{"compound": "AuTeI", "space_group": "P21/c, No. 14", "observed": "a = 7.313, b = 7.624, c = 7.255 Å (crystal structure determination, on the paper's own axes)", "method": "PBE+D3(BJ)", "cell length a [Å]": 7.042, "unit-cell parameter b [Å]": 7.549, "cell length c [Å]": 7.422, "ρ [g/cc]": 7.891, "mean nearest-neighbour (NN) spacing [Å]": 2.679, "β angle of the conventional unit cell [°]": 105.6}
{"compound": "ordered W0.25Mo0.75S2", "space_group": "Imm2, No. 44", "system": "uniaxially strained by -2% along [001]", "method": "rev-vdW-DF2", "cell volume per atom [Å^3/atom]": 17.7}
{"compound": "ZnSnSi2O7", "space_group": "C2, No. 5", "method": "mBJ", "calculated smallest valence-to-conduction band gap at the same k-point [eV]": 4.937}
{"compound": "orthorhombic PbCl2", "method": "GGA-PBE", "remark": "doubtful", "CBM effective mass [m_0]": 0.87}
{"compound": "MgGeO3 ilmenite", "observed": "MgGeO3 (Pbca): optical gap = 5.68 eV (polycrystal, 295 K, diffuse reflectance)", "method": "HSE", "calculated smallest valence-to-conduction band gap at the same k-point [eV]": 5.548}
{"compound": "GeSnO3", "space_group": "Pm-3m, No. 221", "method": "r²SCAN", "cell volume per atom [Å^3/atom]": 12.9}
{"compound": "HfNb3", "space_group": "P2/m, No. 10", "method": "GGA-PBEsol", "cell volume per atom [Å^3/atom]": 18.3}
{"compound": "CoAg2Cu2", "space_group": "R3m", "system": "+1.5% biaxial strain in the (0001) plane", "method": "GGA-PBEsol", "near-Fermi-level density of states (DOS, window half-width ≈ 0.2 eV) [states/eV per atom]": 0.636, "spin polarization near the Fermi level [%]": -52.59, "maximum site-projected spin moment [Bohr magnetons]": 1.671, "average of the two in-plane principal stresses (tension taken as positive) [GPa]": 3.807}
{"compound": "GeSi2O6", "space_group": "C222, No. 21", "system": "biaxial ε∥ = -1.6%, (001) plane", "method": "HSE06@PBE", "calculated smallest valence-to-conduction band gap at the same k-point [eV]": 6.619}
{"compound": "Si3As4", "space_group": "P63/m, No. 176", "method": "GGA-PBEsol", "formation energy [eV per atom]": 0.21}
{"compound": "MnCl2", "space_group": "R-3m, No. 166", "system": "keeping the CoCl2 lattice", "method": "DFT-LDA", "remark": "doubtful: the gap is so narrow that the bands may be crossed or inverted", "calculated band-gap energy [eV]": 0.02}
{"compound": "BaTiO3", "space_group": "P63/mmc", "observed": "BaTiO3 (R3m): volume = 12.83 Å³/atom (diffraction)", "method": "PET-OMat-S (machine-learned potential)", "cell volume per atom [Å^3/atom]": 15.2}
{"compound": "ZnO", "system": "uniaxially strained by +3% along [0001]", "observed": "unstrained ZnO (P63mc): volume = 11.80 Å³/atom (diffraction)", "method": "PET-OMAD-S (machine-learned potential)", "cell volume per atom [Å^3/atom]": 11.9}
{"compound": "Cd2BiVO6", "space_group": "Cmc21, No. 36", "method": "PBE+U", "magnetic moment per atom [μ_B/atom]": 0.00}
{"compound": "Ag7Cd", "space_group": "Cmmm, No. 65", "system": "biaxial ε∥ = -2%, (010) plane", "method": "GGA-PBEsol", "remark": "doubtful", "energy relative to the unstrained structure [meV per atom]": 5.627}
{"compound": "GdRu3", "space_group": "Pm-3m, No. 221", "method": "GGA-PBEsol", "ρ [g/cc]": 12.02, "mean nearest-neighbour (NN) spacing [Å]": 2.823, "cell length a [Å]": 3.992, "Ru-site bond length averaged over the 12 nearest neighbours [Å]": 2.823}